Simulation summary

| crystal | space group | system | method | remark | volume per atom [Å3/atom] | experiment |
|---|---|---|---|---|---|---|
| YAgZrS$_4$ | No. 74 | - | DFT (PBEsol) | - | 23 | - |
| HfIr$_2$Ga | No. 139 | (001) in-plane biaxial strain of -2.4% | r2SCAN meta-GGA | - | 15 | - |
| Y$_2$Se$_3$ | No. 12 | - | DFT (PBEsol) | - | 28 | - |
| PtSi$_4$C$_4$Sn | No. 156 | - | DFT (PBEsol) | - | 13 | - |
| Hg$_8$S$_5$Te$_3$ | No. 156 | - | r²SCAN+D3(BJ) | - | 29 | - |
| ZrMo2O8 | C2/c | -2% uniaxial strain along [100] | r2SCAN meta-GGA | - | 13 | unstrained ZrMo2O8 (C2/c): volume = 13.00 Å³/atom (diffraction) |
| RbMgH$_2$F | No. 123 | - | DFT-LDA | - | 13 | - |
| SrIn$_2$P$_2$ | No. 166 | - | OFR2 | - | 26 | SrIn2P2 (P63/mmc): volume = 25.86 Å³/atom (90 K, diffraction) |
| RuPb$_2$ | No. 140 | - | DFT (PBEsol) | - | 21 | - |
| Co$_2$RhAl$_3$ | No. 65 | - | HISS+SOC | - | 12 | - |
| WMo3S6Te2 | P3m1 | - | r²SCAN+rVV10 | - | 20 | - |
| sanmartinite (ZnWO$_4$) | - | - | r2SCAN meta-GGA | - | 11 | volume = 11.07 Å³/atom (293 K, diffraction) |
| SrSn$_4$Se$_2$S$_3$ | No. 44 | - | DFT (PBEsol) | - | 26 | - |
| SrPdNi$_4$ | No. 187 | - | HSE12s | doubtful: the run may have ended in a false, metastable or unconverged electronic or spin state | 17 | - |
| Rb$_2$KPdCl$_5$F | No. 8 | - | PET-MAD-S 1.6 (machine-learned potential) | - | 27 | - |
| BaCdS$_2$O$_8$ | No. 148 | - | r2SCAN meta-GGA | - | 14 | - |